DFT results

Within PBEsol, rhombohedral CNi3 is found to have a volume of 9 Å³ per atom.
Within LDA, ilmenite-type AsLiO3 is found to have a volume of 9 Å³ per atom. When it is measured, the volume is 9.48 Å³/atom (diffraction).
Within PET-OMat-S (machine-learned potential), arsenopyrite (AsFeS) is found to have a volume of 14 Å³ per atom. When it is measured, the volume is 14.62 Å³/atom (diffraction).
Within PBEsol, Cr2HfN6Zr3 in P-62m, hexagonal is found to have a volume of 11 Å³ per atom.
Within PET-MAD-S 1.6 (machine-learned potential), wurtzite GaN in P63mc is found to have a volume of 11 Å³ per atom. Experimentally, it has a volume of 11.52 Å³/atom (diffraction).
Within PBEsol, GePd2PtSi3Ti in Pm, monoclinic is found to have a volume of 15 Å³ per atom.
MgZnBiSbN4 in I-4m2 was studied in PBEsol, where its volume equals 12 Å³ per atom.
Tc in Fm-3m was studied in PET-OMAD-S (machine-learned potential), where its volume equals 14 Å³ per atom. As measured, Tc (P63/mmc) has a volume of 14.30 Å³/atom (diffraction).